{"compound": "Cu2NiGeTe4", "space_group": "I-42m", "method": "r²SCAN+rVV10", "mean atomic volume [A^3/atom]": 25.4}
{"compound": "Rb2Y2UTe6", "space_group": "C2/m", "method": "r²SCAN+rVV10", "mean atomic volume [A^3/atom]": 39.7}
{"compound": "La3Ru4Si12", "space_group": "Cmce", "method": "r²SCAN", "mean atomic volume [A^3/atom]": 17.0}
{"compound": "LiBaAlAs2", "space_group": "C2/m", "method": "r²SCAN", "mean atomic volume [A^3/atom]": 24.2}
{"compound": "BaSb2Se4", "space_group": "Cmcm", "method": "r²SCAN+rVV10", "mean atomic volume [A^3/atom]": 29.0, "lab value": "BaSb2Se4 (P21/c): volume = 29.31 Å³/atom (diffraction)"}
{"compound": "gallogermanate bromide sodalite (Na4Ga3Ge3O12Br)", "method": "r²SCAN", "mean atomic volume [A^3/atom]": 16.8}
{"compound": "NdCdGa", "space_group": "P-62m", "method": "r²SCAN", "mean atomic volume [A^3/atom]": 23.6}
{"compound": "Mo2TcSe4", "space_group": "P-1", "method": "r²SCAN", "mean atomic volume [A^3/atom]": 22.0}